First-principles data

crystal & space group & system & functional & remark & atomic volume [A^3/atom] & expt. \\
\hline
SiSe2 & C222_1, no. 20 & - & PBEsol+D3(BJ) & doubtful: it relaxed to a cell whose proportions differ from the given one's by over 8% & 26.6 & SiSe2 (Ibam): volume = 28.25 Å³/atom (diffraction) \\
wurtzite ZnS & - & [11-20] axis strained uniaxially by -2.4% & Stillinger-Weber (force field) & - & 19.6 & unstrained ZnS (P63mc): volume = 19.81 Å³/atom (diffraction) \\
ordered AgHgScTe0.5S2.5 & P1, no. 1 & - & HSE & - & 26.3 & - \\
ordered AlP0.4Sb0.6 & R3m, no. 160 & - & r²SCAN & - & 25.7 & - \\
ordered Hg0.5Cd0.5Se & R3m, no. 160 & - & HSE12s & - & 29.1 & - \\
Cu2GeS3 & Imm2, no. 44 & [001] axis strained uniaxially by -1.2% & HSE & - & 18.6 & - \\
Sr2LuSbO6 & C2/m, no. 12 & - & SevenNet-0 (machine-learned potential) & - & 14.1 & - \\
YPSe4 & P-1, no. 2 & - & MACE-MPA-0+D3(BJ) (machine-learned potential) & - & 25.7 & - \\
SrCO3 & R3m, no. 160 & [1-100] axis strained uniaxially by +2% & r²SCAN & - & 12.9 & unstrained SrCO3 (Pnma): volume = 12.76 Å³/atom (diffraction) \\
CuIn3Sb2Te2 & P-4m2, no. 115 & - & BEEF-vdW & - & 34.8 & - \\
TlCu3SeS & C2/m, no. 12 & - & LDA & - & 17.4 & - \\
CsHF & C2/m, no. 12 & [100] axis strained uniaxially by +1.5% & r²SCAN & - & 23.8 & - \\